Computed values

monoclinic ordered Mg0.5Hg0.5S0.75Se0.25 [C2/m] by PBEsol -> density of states within about 0.4 eV of the Fermi energy 0.236 states/eV per atom
tetragonal Ti5Al11 [P4mm], +1.2% uniaxial strain parallel to [110] by SCAN -> density of states within about 0.4 eV of the Fermi energy 0.442 states/eV per atom
Ti9O17 [P-1], +2% biaxial strain in the (010) plane, other dimensions held by WC -> density of states within about 0.4 eV of the Fermi energy 0.548 states/eV per atom
InGaAlSb3 [P1], Cm order by r2SCAN (remark: doubtful: the cells may differ in a second way, such as a distortion that only some of them made, so their differences needn't come from the stated change) -> density of states within about 0.4 eV of the Fermi energy 0.424 states/eV per atom
hexagonal MoAl5 [P6_322] by OFR2 -> density of states within about 0.4 eV of the Fermi energy 0.198 states/eV per atom
Ca3W2N6 [I4/mmm], +2% biaxial strain in the (001) plane by PBEsol -> density of states within about 0.4 eV of the Fermi energy 0.090 states/eV per atom, strain energy Es 11.31 meV/atom, average in-plane stress (tensile positive) 6.912 GPa
Mg4Ag2Au4InHg [P2/m] by r2SCAN -> density of states within about 0.4 eV of the Fermi energy 0.244 states/eV per atom
tetragonal CdPd5Zn2 [P4_2/mmc] by TM -> density of states within about 0.4 eV of the Fermi energy 0.365 states/eV per atom
hexagonal V5Ni [P6_3/mmc], sheared by +5.4% between the [1-100] and [0001] axes by r2SCAN -> density of states within about 0.4 eV of the Fermi energy 1.129 states/eV per atom, strain energy Es 8.519 meV/atom, τ 3.890 GPa
orthorhombic Ag2CuSnTe4 [Fmm2] by TASK -> density of states within about 0.4 eV of the Fermi energy 0.434 states/eV per atom
tetragonal UPdAs2 [P4/nmm] by HSE12s -> density of states within about 0.4 eV of the Fermi energy 0.411 states/eV per atom, largest on-site spin moment 1.891 Bohr magnetons [observed: ordered moment 1.69 μB (for U, 8.7 K, neutron diffraction)]
monoclinic V2SnPt2Se10 [Cm] by r2SCAN+D3(BJ) -> density of states within about 0.4 eV of the Fermi energy 0.359 states/eV per atom, spin polarization near EF 50.51 %, largest on-site spin moment 1.592 Bohr magnetons